Benchmark for C3H9BF3P (P21/m)

Volume. Measurements give 9.65 Å³/atom (100 K, diffraction). Calculations give 8.94 Å³/atom with r²SCAN+rVV10.